* SrFe2Si2O8 [P-3, #147]: r²SCAN+U largest atomic moment 3.77 μB, magnetisation 0.00 T, lead of parallel spins over the best other order -3 meV per magnetic atom
* calcite-type vanadium borate: r²SCAN+rVV10 largest atomic moment 1.59 μB, magnetisation 0.53 T [measured: saturation moment per atom = 0.362 μB (single crystal, static magnetisation)]
* Ca2EuPt3P3 [P-62m, #189]: DFT (PBE) largest atomic moment 6.61 μB, magnetisation 0.42 T, size of the spin polarisation at Fermi level 36 %, lead of parallel spins over the best other order 4 meV per magnetic atom
* Sr4TiRu3O12 [P21/c, #14]: r2SCAN meta-GGA largest atomic moment 1.12 μB, magnetisation 0.29 T, size of the spin polarisation at Fermi level 100 %, lead of parallel spins over the best other order 46 meV per magnetic atom
* Ca7Mn3F20 [P2/m, #10]: r²SCAN+U largest atomic moment 4.42 μB, magnetisation 0.00 T, lead of parallel spins over the best other order -2 meV per magnetic atom
* CsCrBr3 [C2/c]: DFT (PBE) largest atomic moment 3.44 μB, magnetisation 0.00 T, lead of parallel spins over the best other order -39 meV per magnetic atom
* NaCoO2 [Pna21]: r²SCAN+U largest atomic moment 2.75 μB, magnetisation 0.00 T, lead of parallel spins over the best other order -187 meV per magnetic atom
* ScZr2Sb [P42/mmc, #131]: r2SCAN meta-GGA largest atomic moment 0.07 μB, magnetisation 0.01 T, size of the spin polarisation at Fermi level 0.0 %, lead of parallel spins over the best other order 0.0 meV per magnetic atom
* manganese chromate [P2/c, #13]: r²SCAN+U largest atomic moment 2.70 μB, magnetisation 1.05 T, size of the spin polarisation at Fermi level 100 %, lead of parallel spins over the best other order 10.1 meV per magnetic atom [measured: Mn0.5Cr0.5O2 (alloy, orthorhombically distorted rutile, CaCl2 type, Pnnm): saturation moment per atom = 0.107 μB]
* Gd3Pt4Se [P4/mmm, #123]: r2SCAN meta-GGA largest atomic moment 7.02 μB, magnetisation 0.49 T, size of the spin polarisation at Fermi level 0.0 %, lead of parallel spins over the best other order -3 meV per magnetic atom
* Cu3O4 [P21/c, #14]: r²SCAN+rVV10 largest atomic moment 0.22 μB, magnetisation 0.13 T, size of the spin polarisation at Fermi level 56 %, lead of parallel spins over the best other order 9.9 meV per magnetic atom
* UHfTa2C4 [R-3m]: r2SCAN meta-GGA (remark: the magnetic order is undecided) largest atomic moment 1.15 μB, magnetisation 0.00 T, size of the spin polarisation at Fermi level 0.0 %, lead of parallel spins over the best other order -1 meV per magnetic atom
* NaMnN2 [I-42d, #122]: r2SCAN meta-GGA largest atomic moment 1.46 μB, magnetisation 0.00 T, size of the spin polarisation at Fermi level 0.0 %, lead of parallel spins over the best other order -21 meV per magnetic atom
* Li3Ni4MnO8 [I4/mmm, #139]: r2SCAN meta-GGA largest atomic moment 2.51 μB, magnetisation 0.00 T, size of the spin polarisation at Fermi level 0.0 %, lead of parallel spins over the best other order -61 meV per magnetic atom
* Eu2Mn2S3I2 [P-3m1, #164]: DFT (PBE) largest atomic moment 6.65 μB, magnetisation 0.19 T, size of the spin polarisation at Fermi level 100 %, lead of parallel spins over the best other order -45.6 meV per magnetic atom
* Li2CoO2 [Immm, #71]: r2SCAN meta-GGA largest atomic moment 2.49 μB, magnetisation 0.00 T, lead of parallel spins over the best other order -6 meV per magnetic atom